## MoFeGa (I4mm, tetragonal), +3.6% strain applied along the [001] axis
AM05 results
remark: doubtful
atomic volume: 12.9 Å^3/atom

## Nd2Ni12As7 (P-6, hexagonal)
PBE results
atomic volume: 14.2 Å^3/atom

## CoPt (Pm-3m, cubic)
r2SCAN+rVV10 results
atomic volume: 13.7 Å^3/atom
measured: CoPt (P4/mmm): volume 13.34 Å³/atom (diffraction)

## M-YTaO4 (C2/c)
PBEsol results
atomic volume: 12.1 Å^3/atom
measured: YTaO4 (P2/c): volume 12.25 Å³/atom (diffraction)

## MnFe2Pd2Ni7 (Pmm2, orthorhombic), +0.8% strain applied along the [010] axis
PBE results
atomic volume: 12.1 Å^3/atom

## Fe5Co2 (C2/m, monoclinic)
MACE-MPA-0 (machine-learned potential) results
atomic volume: 11.8 Å^3/atom

## kesterite-type Cu2ZnSnS4, +0.8% strain applied along the [001] axis
PET-MAD-S 1.6 (machine-learned potential) results
atomic volume: 19.9 Å^3/atom
measured: unstrained Cu2ZnSnS4 (I-4): volume 20.02 Å³/atom (293 K, diffraction)

## stannite Cu2MnSnS4 (I-42m), -0.75% biaxial strain in the (001) plane
MACE-MPA-0 (machine-learned potential) results
atomic volume: 20.5 Å^3/atom

## Cs2VCl3Br3 (R3m, rhombohedral), under 3 GPa pressure
PBEsol results
atomic volume: 26.5 Å^3/atom

## NiO (R-3m), -1% uniaxial strain along [11-20]
PET-OMat-S (machine-learned potential) results
atomic volume: 9.4 Å^3/atom
measured: unstrained NiO (Fm-3m): volume 9.11 Å³/atom (diffraction)

## CoCu2Al3 (Fmm2, orthorhombic)
PBEsol results
atomic volume: 13.3 Å^3/atom

## InGa2As3 (Imm2, orthorhombic)
LDA results
atomic volume: 23.8 Å^3/atom